Simulation summary

WZ gallium arsenide (101̄0), slab thickness = 13.7 Å | DFT-PBE (remark: doubtful: it includes the strain energy of another functional's geometry) | surface energy 0.47 J/m² [experimental value: GaAs (zinc-blende, F-43m): surface energy = 0.86 J/m² ((110) face)]
clinopyroxene magnesium metagermanate (001), slab thickness = 7.6 Å | DFT-PBEsol | electron affinity 4.70 eV
Zr2CN (C2/m) | DFT (LDA) | volume 12.1 Å³ per atom
Re₂RuB₂ (P4/mbm, #127), W_Re center, x_W = 25% | AM05 | density of states within about 0.4 eV of the Fermi level 0.545 states/eV per atom
Cs₄SnTeS₃ (R3m, #160) | DFT-PBEsol | formation energy -0.95 eV per atom
ThCoSi₃ (I4mm, #107), As_Si center (5-fold site), 1 out of 15 | DFT-r2SCAN | lattice constant a 4.166 Å | lattice constant c 9.502 Å | mean distance from the doped site to its nearest neighbour 2.311 Å | change in volume per atom 0.987 %
In₂PSb (P3m1, #156) | DFT-r2SCAN | volume 30.3 Å³ per atom
CuNiTe₂, (101̄0)-oriented film, approx. thickness 7 Å, Se instead of the outermost Te | DFT (LDA) | density of states within about 0.2 eV of the Fermi level 0.811 states/eV per atom
Si₂CGe (R3m, #160) | PET-OMat-S (machine-learned potential) | volume 16.1 Å³ per atom
hcp indium (0001), slab thickness = 10.5 Å | DFT-r2SCAN | mean distance to the nearest neighbour 3.241 Å | distance between the film's outermost nuclei 7.830 Å | shortest distance between two atoms 3.189 Å
cinnabar (mercury sulfide) (P3₂21, #154), Zn_Hg center, 1 out of 12 | PBE+D3(BJ) | lattice constant a 4.078 Å | lattice constant c 9.450 Å | mean distance from the doped site to its 2 nearest neighbours 2.322 Å | change in volume per atom -2.674 %
PtZnO₂ (P4/nmm, #129), two-dimensional (2D) nanosheet, 1L | DFT (LDA) | ionization potential 5.95 eV
Ta₂W₂CN₃ (100) (Imm2, #44), slab thickness = 7.3 Å | DFT-r2SCAN | density of states within about 0.2 eV of the Fermi level 0.441 states/eV per atom
ZnCdSe₂ (P4̄m2, #115) | DFT-HSE06 (remark: doubtful: it includes the strain energy of another functional's geometry) | energy of mixing from ZnSe and CdSe in the P4/nmm structure 59.29 meV/atom
AuSn₂Sb₂ (100) (Aea2, #41), slab thickness = 6.6 Å | DFT-PBE | density of states within about 0.2 eV of the Fermi level 0.589 states/eV per atom
scandium tantalate (C2/m, #12) | MACE-MPA-0 (machine-learned potential) | shear modulus (Hill average) 56.58 GPa | Young's modulus (Hill average) 151.7 GPa | Poisson's ratio (Hill average) 0.341 | longitudinal speed of sound in a polycrystal 6.399 km/s | transverse speed of sound in a polycrystal 3.147 km/s | elastic Debye temperature 436.1 K
BaClBr (100) (P4/nmm, #129), slab thickness = 7.4 Å | SCAN | ionization potential 7.43 eV
IrWO5 (Amm2), (010) surface, 5.9 Å film | DFT-PBE (remark: doubtful: it includes the strain energy of another functional's geometry) | surface energy 0.85 J/m²
titanium monosulfide (P6̄m2, #187) | PET-OMAD-S (machine-learned potential) | volume 14.3 Å³ per atom [experimental value: TiS (R-3m): volume = 14.86 Å³/atom (diffraction)]
BeCdSSe (112̄0) (R3m, #160), slab thickness = 5.8 Å | DFT-PBE | electron affinity 3.70 eV
CaIrO3 (Cmcm), neutral B interstitial, 30-atom cell | DFT-r2SCAN (remark: doubtful) | net spin moment of the cell 1.039 μB
magnesium phosphide (112̄0) (P3̄m1, #164), slab thickness = 6.2 Å | DFT-PBEsol | electron affinity 4.00 eV
Pd2Si (P-62m), (10-10) surface, 22.6 Å film | DFT-PBE | mean distance to the nearest neighbour 2.459 Å | distance between the film's outermost nuclei 21.07 Å | shortest distance between two atoms 2.379 Å
zirconium triselenide (P2₁/m, #11), v_Se⁰ center (site 2 of 3), calculated in a cell of 32 atoms | PBE+D3(BJ) | density of states within about 0.4 eV of the Fermi level 0.115 states/eV per atom